Crystal, Symmetry, Case, expt., Method, Remark, Result
monoclinic K4ZnHgCl8, "Pm, no. 6", -, -, DFT (PBEsol), -, formation energy per atom -1.54 eV atom⁻¹
tetragonal Ba2TiSnO6, "P4/mmm, no. 123", +3% biaxial strain in the (110) plane, -, B3LYP, -, calculated band gap 3.77 eV
monoclinic Na2ZnSiO4, "Pc, no. 7", -, volume 12.51 Å³/atom (diffraction), DFT (PBE), -, cell volume per atom 13.0 Å3/atom
tetragonal K2PbSnH6, "P4/mmm, no. 123", -, -, DFT (PBEsol), -, cell volume per atom 16.7 Å3/atom
orthorhombic Nb7Mn3Si8, "Cmmm, no. 65", -, -, DFT (PBE), -, unit-cell parameter a 9.347 Å; lattice parameter b 16.16 Å; lattice parameter c 3.592 Å
4H-SiC, P63mc, -, "SiC (3-layer polytype, F-43m): highest zone-centre phonon 795 cm⁻¹ (Raman)", PET-OMAD-S (machine-learned potential), without LO-TO splitting, ω_max(Γ) 899 cm⁻¹
orthorhombic GeZr2O6, "C222, no. 21", -, -, DFT (PBE), -, calculated density 2.861 g/cm³; average nearest-neighbor distance 1.853 Å
orthorhombic TiMo3S4Se4, "Pmm2, no. 25", +1% biaxial strain in the (010) plane, -, r2SCAN+rVV10, -, d_max from Mo to its first coordination shell 2.535 Å; lattice strain perpendicular to the (010) planes -0.462 %
δ′-NbN, P63/mmc, "+1.6% uniaxial strain along [1-100], other dimensions held", -, MACE-MPA-0 (machine-learned potential), -, strain energy Es 4.996 meV per atom; uniaxial normal stress (compression negative) 8.938 GPa
cubic RbAgF3, "Pm-3m, no. 221", started as Pm-3m, -, DFT-LDA, -, νH 0.377; longitudinal acoustic velocity (polycrystalline average) 4.543 km/s; transverse sound velocity vt of the polycrystalline aggregate 2.019 km/s; θD from the mean sound velocity 272.5 K
Nb3P, I-42m, -, -, DFT (PBEsol), -, cell volume per atom 16.1 Å3/atom
trigonal LiBO2, "P3m1, no. 156", -, LiBO2 (P21/c): optical gap 7.56 eV (vacuum-UV transmission cutoff), DFT-LDA, -, calculated band gap 4.32 eV